MgCdSnGeO6 [R3] by PBEsol -> mean atomic volume 11.0 A^3/atom
CsGaS2-mC16 by PET-OMat-S+D3(BJ) (machine-learned potential) -> mean atomic volume 30.7 A^3/atom [experiment: volume 30.83 Å³/atom (diffraction)]
monoclinic K2WO4 [C2/m, #12] by PBEsol -> mean atomic volume 18.2 A^3/atom [experiment: volume 18.36 Å³/atom (diffraction)]
rhombohedral Li2SbNbO6 [R3, #146] by MACE-MPA-0 (machine-learned potential) -> mean atomic volume 10.9 A^3/atom
HfO2 [P42/nmc] by SevenNet-0 (machine-learned potential) -> mean atomic volume 11.3 A^3/atom [experiment: HfO2 (P21/c): volume 11.53 Å³/atom (diffraction)]
Al3In3WO12 [R3] by PBE -> mean atomic volume 11.3 A^3/atom
cubic Cs2NaScF6 [Fm-3m, #225] by SevenNet-l3i5+D3(BJ) (machine-learned potential) -> mean atomic volume 17.5 A^3/atom
tetragonal Cd4HgS5 [I-4m2, #119] by Stillinger-Weber (force field) -> mean atomic volume 24.9 A^3/atom
trigonal HfTiN2 [P-3m1, #164] by MACE-MPA-0 (machine-learned potential) -> mean atomic volume 11.0 A^3/atom
monoclinic CoCu4 [C2/m, #12] by MEAM (force field) -> mean atomic volume 11.8 A^3/atom
orthorhombic PbGa2O4 [Ama2, #40] by LDA -> mean atomic volume 14.5 A^3/atom [experiment: volume 15.07 Å³/atom (diffraction)]
monoclinic Mg2ZnCd2O5 [Cm, #8] by LDA -> mean atomic volume 13.1 A^3/atom
Ag by r2SCAN -> mean atomic volume 17.3 A^3/atom [experiment: volume 17.06 Å³/atom (diffraction)]
orthorhombic ZnGeN2 [Pna21] by PBEsol -> mean atomic volume 11.3 A^3/atom [experiment: volume 11.40 Å³/atom (diffraction)]
rhombohedral CdPSe3 [R-3, #148] by SevenNet-0+D3(BJ) (machine-learned potential) -> mean atomic volume 23.6 A^3/atom
hexagonal TiNb4AlC2 [P-6m2, #187] by PET-OMAD-S (machine-learned potential) -> mean atomic volume 14.5 A^3/atom
orthorhombic InGaN2 [Pmn21, #31] by GFN1-xTB (tight binding) -> mean atomic volume 14.9 A^3/atom
cubic MnFe2O4 [Fd-3m, #227] by PBEsol -> mean atomic volume 9.6 A^3/atom [experiment: volume 10.96 Å³/atom (diffraction)]
HfZr3NbN5 [Imm2] by PBEsol -> mean atomic volume 11.5 A^3/atom
monoclinic Zn2Cd2S3Se [Cm, #8] by optB88-vdW -> mean atomic volume 24.0 A^3/atom
rock-salt TaC [Fm-3m, #225] by CHGNet 0.3.0 (machine-learned potential) -> mean atomic volume 11.3 A^3/atom [experiment: volume 11.04 Å³/atom (diffraction)]
CrB-type YSi [Cmcm, #63] by PBE -> mean atomic volume 21.7 A^3/atom
monoclinic Fe4NiPd3B8 [Cm, #8] by PBE -> mean atomic volume 8.8 A^3/atom
CdZnSe2 [R3m] by MACE-MPA-0 (machine-learned potential) -> mean atomic volume 26.8 A^3/atom
orthorhombic ScNbB2 [Pmn21, #31] by r2SCAN -> mean atomic volume 12.2 A^3/atom
trigonal GaAl2As3 [P3m1, #156] by PBEsol -> mean atomic volume 22.8 A^3/atom
cubic SrSnO3 by PET-MAD-S 1.6 (machine-learned potential) -> mean atomic volume 13.4 A^3/atom [experiment: SrSnO3 (Pnma): volume 13.07 Å³/atom (diffraction)]
ZrVSi4 [F222] by r2SCAN -> mean atomic volume 14.6 A^3/atom
monoclinic SnGeSi8C10 [Pm, #6] by PBEsol -> mean atomic volume 11.1 A^3/atom
tetragonal InLiO [P4/mmm, #123] by MACE-MPA-0 (machine-learned potential) -> mean atomic volume 13.6 A^3/atom
hexagonal KBa3 [P63/mmc, #194] by RPBE -> mean atomic volume 60.8 A^3/atom
YAlO3 [Imma] by SevenNet-l3i5+D3(BJ) (machine-learned potential) -> mean atomic volume 10.2 A^3/atom [experiment: YAlO3 (P63/mmc): volume 12.34 Å³/atom (diffraction)]